Within phonons alone in r2SCAN, at 300 K, LuAlSi in Cmcm is found to have an electron MFP at 300 K of 14.4 nm. CsLi5S3 in Pnnm was studied in r2SCAN meta-GGA, where its theoretical electronic band gap equals 3.5 eV. PbPtI6 in R-3 was studied in optB86b-vdW, where its total magnetic moment per atom equals 0.0 μB per atom. Mo6IrSi in Pm-3 (compare: mixture) was studied in PBE against the same mixture, where its formation energy from competing phases (GGA-PBE) equals 24 meV/atom. Mg3Ru2Ge in Fd-3m was studied in r2SCAN meta-GGA, where its E_f equals -0.2 eV per atom. As measured, KAlSiO4 (kalsilite, P63) has a density of 2.61 g/cm³. Within r2SCAN+rVV10, kalsilite KAlSiO4 in P31c is found to have a mass per unit volume of 2.65 g/cm^3, an energy above the convex hull of competing phases of -52 meV/atom and an atomization energy per atom of 6.04 eV per atom. RhO(OH) in Pmn21 was studied in r2SCAN meta-GGA, where its electronic dielectric constant equals 8.97, its lowest zone-center optical phonon frequency equals 205 1/cm, its wavenumber of the highest vibrational mode at the Brillouin zone center with TO–LO splitting equals 2001 1/cm and its mean wavenumber of the polar vibrational modes equals 428 1/cm. Within HSE06 hybrid DFT, Y3InSb4O16 in P2 is found to have a volume per atom of 13 Å^3/atom. Experiment gives LiGaO2 (Pna21) a band gap of 5.6 eV (powder, optical band gap). Within HSE06 hybrid DFT, α-LiGaO2 in R-3m is found to have a theoretical minimum direct band gap of 6.20 eV. Within r2SCAN+rVV10, SrPdSb in P63/mmc is found to have an E_f of -1.0 eV per atom. Within r2SCAN+rVV10, Rb2TlBiO3 in P213 is found to have a total magnetic moment per atom of 0.0 μB per atom. PdIn2Te3 in P-3m1 was studied in r2SCAN with the coupling to phonons, where its γ (r2SCAN) equals 13.90 mJ/(mol K²).